Computed values

crystal	symmetry	case	method	remark	result	experiment
Pt2Mo-type MoNi2(013) surface	-	non-spin-polarized	r2SCAN	-	specific surface energy 2.75 J/m^2	-
Nb36Ga17SiC18	P-6m2, no. 187	-	r2SCAN	-	E_form -0.60 eV atom⁻¹	-
samarium erbium oxide Sm3ErO6	Ia-3, no. 206	-	DD-r2SCANH	4f levels left out	difference between the lowest direct and fundamental band gaps (E_dir − Eg) in DD-r2SCANH 0.03 eV	-
MgHg2Se2S	Cmc21	interstitial Si	r2SCAN+rVV10	-	volume change on inserting one Si atom 12.6 Å³; M_tot(host cell + one Si atom) − M_tot(host cell) 0.00 μ_B	-
Ti2GeSi3(101) surface	C222_1, no. 20	-	r2SCAN	-	work function φ 4.30 eV	-
potassium tin telluride K2SnTe3	Cmce, no. 64	-	the study of doping limits (r2SCAN, against HSE06's band edges)	-	n-type dopability limit below the conduction-band minimum (CBM) 0.36 eV; p-type doping limit above the VBM 0.02 eV	-
zirconium titanium nitride Zr2TiN2	C2/m, no. 12	-	r2SCAN	-	average volume per atom 13.5 A^3/atom	-
ZnZr4N3	P63/mmc	(10-10) surface	r2SCAN	-	specific surface energy 1.64 J/m^2	-
Cs16Ag8Sc7GaBr48	Fm-3m, no. 225	-	HSEsol	-	average volume per atom 32.1 A^3/atom	-
silver magnesium gallium telluride AgMgGaTe3	I-42d, no. 122	(110) slab	r2SCAN	-	specific surface energy 0.31 J/m^2	-
Ga8RhTa7F48	P1	-	r2SCAN	-	ρ_calc 4.27 g cm⁻³; energy relative to the most stable decomposition products 149 meV/atom; cohesive energy 4.91 eV atom⁻¹	-
Y5Bi3	P63/mcm	-	r2SCAN+rVV10	-	average volume per atom 28.8 A^3/atom	Y5Bi3 (Pnma): volume = 28.87 Å³/atom (diffraction)
Hf-Cu-Ga compound HfCuGa	P6_3mc, no. 186	-	r2SCAN	-	bulk elastic modulus 137 GPa	-
magnesium cadmium zinc selenide MgCdZn2Se4	I-42m, no. 121	-	r2SCAN+rVV10	-	average volume per atom 24.7 A^3/atom	-
Ba8Ca7La8Bi8ZnO48	C2/m	-	r2SCANh	-	E_form -2.56 eV atom⁻¹	-
barium copper zirconium fluoride Ba2CuZr3F20	P1, no. 1	-	r2SCAN	-	E_form -3.56 eV atom⁻¹	-
rankinite (tricalcium disilicate)	-	boron-for-silicon substitution (BSi)	r2SCAN, against HSE06's band edges	-	EC − ED 5.09 eV; defect emission peak energy 2.79 eV; classical capture barrier 1.24 eV	-
defect chalcopyrite zinc aluminum selenide(102) surface	-	-	r2SCAN	-	specific surface energy 0.61 J/m^2	-
Ag2ZnSiTe4	I-4, no. 82	-	HSE06	-	theoretical band gap Eg 1.52 eV	-
Ba16Al31AsO64	P1, no. 1	-	HSE06	-	theoretical band gap with SOC 4.21 eV	-
As16S17	P1, no. 1	-	r2SCAN+rVV10	-	ρ_calc 3.38 g cm⁻³; energy relative to the most stable decomposition products 27 meV/atom; cohesive energy 3.21 eV atom⁻¹	-
Rh4Ge3Sb	Pm, no. 6	-	r2SCAN	-	total magnetic moment per atom 0.00 μB/atom	-
Ni-Cu compound NiCu3	Pm-3m, no. 221	iron interstitial (Fe_{i})	r2SCAN	-	volume change on inserting one Fe atom 23.3 Å³; M_tot(host cell + one Fe atom) − M_tot(host cell) 4.27 μ_B	-
MnPSe3	R-3	-	r2SCAN+rVV10	-	weighted surface energy γ̄ (Wulff shape) 0.28 J/m^2; area fraction of the dominant facet family in the Wulff shape 59 %; flatness of the Wulff polyhedron 3.16; elongation of the Wulff polyhedron 1; sphericity of the equilibrium crystal shape 0.76; E_f of a 5 nm nanoparticle -0.438 eV atom⁻¹	-
titanium tin hydride TiSn15H64	P1, no. 1	(001) slab	r2SCAN+rVV10	-	specific surface energy 0.08 J/m^2	-
Sc-Mn-Pt compound ScMnPt6	P4/mmm, no. 123	(113) slab	r2SCAN	-	specific surface energy 1.99 J/m^2	-
orthorhombic distrontium germanide(001) surface	Pnma, no. 62	-	r2SCAN	-	adsorption energy of intact H2 (r²SCAN) -0.06 eV	-
Mg-Zr-Cu compound Mg3ZrCu8	P3m1, no. 156	(10-10) slab	r2SCAN	-	specific surface energy 1.49 J/m^2	-
Hf-Co-Ga compound Hf3Co8Ga	R-3m, no. 166	-	r2SCAN	-	average volume per atom 13.3 A^3/atom	-
barium yttrium aluminum telluride Ba2YAlTe5	Cmc2_1, no. 36	-	a search for surface states (r2SCAN+rVV10)	-	theoretical extension of empty surface states into the gap from the conduction band edge 0.00 eV; theoretical extent of occupied surface states into the band gap 0.67 eV; theoretical total extent of surface states into the band gap 0.67 eV	-
Li-Ni-Zn compound LiNi4Zn3	Pmmm, no. 47	-	r2SCAN	-	total magnetic moment per atom 0.00 μB/atom	-
V20PtSi4C7(201) surface	Cmm2, no. 35	-	r2SCAN	-	specific surface energy 2.61 J/m^2	-